## HfNiGeSi (Pmn2_1, #31), under biaxial strain of +1.2% in the (010) plane
SevenNet-0 (machine-learned potential) results
remark: doubtful: it relaxed to a cell whose proportions differ from the given one's by over 8%
strain energy per atom: 2.053 meV atom⁻¹
mean in-plane stress (negative in compression): 1.698 GPa

## erbium monosulfide (ErS) (F-43m, #216), under biaxial strain of -0.75% in the (001) plane
PBE results
atomic volume: 30.0 Å³/atom
experiment: unstrained ErS (Fm-3m): volume 20.15 Å³/atom (diffraction)

## InGaN2 (P3m1), +1.5% biaxial strain in the (11-20) plane
GFN1-xTB (tight binding) results
strain energy per atom: 3.340 meV atom⁻¹
mean in-plane stress (negative in compression): 2.364 GPa

## L12 PtFe3
PBE results
magnetic moment per atom: 2.14 μ_B/atom
experiment: saturation moment per atom 2.2 μB (Cu3Au (L1_2) type, ordered, extrapolated to 0 K, magnetization)

## RhCu (Cm)
PBE results
D(E) averaged from about 0.4 eV below to about 0.4 eV above EF: 1.066 states/eV per atom
energy difference ΔE with respect to the P-6m2 ordered configuration: -35.81 meV atom⁻¹

## ordered ZnS0.5Se0.5 (Cm, #8), under biaxial strain of -0.5% in the (100) plane
r2SCAN results
average electron effective mass: 0.16 m_e

## SrSbSe2F (P4/nmm, #129), under biaxial strain of -2.4% in the (001) plane
r2SCAN+D3(BJ) results
atomic volume: 23.2 Å³/atom

## ordered W0.25Mo0.75S0.25Te1.75 (Pm, #6), sheared by +4.5% between the [010] and [001] axes
r2SCAN+D3(BJ) results
average nearest-neighbor distance ⟨dNN⟩: 2.675 Å
min. W–1NN distance: 2.575 Å
longest W–X distance (X = first-shell neighbor): 2.956 Å

## alpha-quartz SiO2 (P3121), -2.4% biaxial strain in the (0001) plane
PBEsol results
strain energy per atom: 4.667 meV atom⁻¹
mean in-plane stress (negative in compression): -2.067 GPa

## Co3In2 (P-3m1, #164)
vdW-DF-cx results
remark: not the ground state
formation energy: 0.25 eV per atom

## matlockite (PbFCl) (P4/nmm), +3% biaxial strain in the (001) plane
SevenNet-l3i5 (machine-learned potential) results
atomic volume: 21.5 Å³/atom
experiment: unstrained PbFCl (P4/nmm): volume 20.31 Å³/atom (diffraction)

## Cs2SnPbCl3Br3 (Pm, #6), under 4.5 GPa
LDA results
remark: doubtful: it relaxed to a cell whose proportions differ from the given one's by over 8%
average electron effective mass: 0.26 m_e

## anatase-type zirconium oxide
PBEsol results
remark: doubtful
calculated band gap: 3.89 eV
experiment: ZrO2 (phase not stated): band gap 5.6 eV

## Li3N (P6/mmm), -0.5% biaxial strain in the (0001) plane
GW (G0W0 from PBEsol) results
calculated minimum direct energy gap: 2.104 eV

## B2NP (P3m1, #156)
HSEsol results
calculated minimum direct energy gap: 1.784 eV

## sphalerite-type cadmium(II) selenide, under biaxial strain of +0.75% in the (111) plane
Stillinger-Weber (force field) results
remark: without LO-TO splitting
highest-frequency Γ mode without LO–TO splitting: 257 cm⁻¹
experiment: unstrained CdSe (zincblende, F-43m): zone-centre TO phonon 169 cm⁻¹ (300 K)

## In5Ga2P4As3 (R3m, #160)
PBE results
atomic volume: 26.1 Å³/atom

## α-beryllium sulphate, uniaxially strained by -3% along [110]
PBEsol results
static k value: 4.4

## LaMg4Si3 (P4/mmm, #123)
PET-OMAD-S (machine-learned potential) results
formation energy: -0.31 eV per atom

## TlYTe2 (I4/mcm, #140)
PBEsol results
atomic volume: 32.3 Å³/atom

## NbTiRu2O8 (P2/m, #10)
LAK results
D(E) averaged from about 0.4 eV below to about 0.4 eV above EF: 0.560 states/eV per atom

## 4H-carborundum
PBEsol results
atomic volume: 10.3 Å³/atom
experiment: SiC (R3m): volume 10.35 Å³/atom (diffraction)

## CdPb3SeTe3 (P4/mmm)
PBE results
remark: doubtful
D(E) averaged from about 0.2 eV below to about 0.2 eV above EF: 0.083 states/eV per atom

## Rh3Pb2S2 (R-3m)
SevenNet-l3i5 (machine-learned potential) results
atomic volume: 19.7 Å³/atom